Calculated properties

[DFT-PBEsol] La2NiGeO6 in P4/mmm: total magnetic moment per atom = 0.06 μB/atom
[DFT-r2SCAN] Cu (copper) in Fm-3m, #225: mean density of states in a window of roughly ±0.2 eV centred on E_F = 0.284 states/eV per atom, ⟨v_F⟩ = 11.51 10⁵ m/s, Drude plasma energy ħω_p averaged over directions = 9.292 eV, ρ × λ (directional average) = 6.599 10⁻¹⁶ Ω m²; vs experiment: plasma energy 9.04 eV (unscreened Drude value)
[DFT-r2SCAN] tetragonal TlInTe2 in I4/mcm: lattice parameter a = 8.660 angstrom, c-axis lattice parameter = 7.281 angstrom, density = 6.987 g/cm³, mean nearest-neighbor separation = 3.035 angstrom; vs experiment: a = 8.478, c = 7.186 Å (diffraction)
[DFT-r2SCAN] Ga2AlP3 in C222, #21: calculated electronic band gap = 1.96 eV
[DFT-PBEsol] PdSe2 in Pa-3, -1.6% uniaxial strain along [110]: V/N = 19.3 A^3/atom; vs experiment: unstrained PdSe2 (Pbca): volume 21.20 Å³/atom (diffraction)
[r²SCAN+D3(BJ)] CuF2 in Pbca: V/N = 10.8 A^3/atom; vs experiment: CuF2 (P21/c): volume 11.57 Å³/atom (diffraction)
[SevenNet-0+D3(BJ) (machine-learned potential)] Hf3ZrSe8 in P-42m, #111: C44 = 6.91 GPa, Poisson's ratio (Voigt–Reuss–Hill average) = 0.444, polycrystalline P-wave velocity = 4.010 km s⁻¹, transverse wave speed c_T in a polycrystalline solid = 1.275 km s⁻¹, elastic Debye temperature θ_D = 152.1 K
[DFT-PBEsol] ScPb2TaO6 in Imm2, #44, Pmm2 configuration, 100% heteroatomic pairs: V/N = 13.6 A^3/atom
[DFT-PBEsol] Sb2Te3 (antimony telluride), nanosheet, in-plane ε_xx = ε_yy = +1.5%: electron affinity = 4.53 eV
[DFT-PBE] ZnIn6GeN8 in P3m1, #156: heat of formation = 0.07 eV/atom
[DFT-PBEsol] Ni2NH in P-4m2, #115, at 16 gigapascals: ΔV/V = -6.969 %
[PW91] Au2CuInSn in P3m1: mean density of states in a window of roughly ±0.2 eV centred on E_F = 0.324 states/eV per atom
[LDA (VWN)] IrPt3Ge2Si2 in Pm, +3% biaxial strain in the (001) plane: mean density of states in a window of roughly ±0.2 eV centred on E_F = 0.291 states/eV per atom
[DFT-r2SCAN] VCuI2F in C2/m, #12: largest single-site spin moment (m_max) = 2.072 Bohr magnetons
[HSE06@PBE] cubic cesium germanium bromide: calculated minimum direct energy gap = 1.287 eV
[DFT-PBE] BeZnSeTe in P3m1, #156: V/N = 23.3 A^3/atom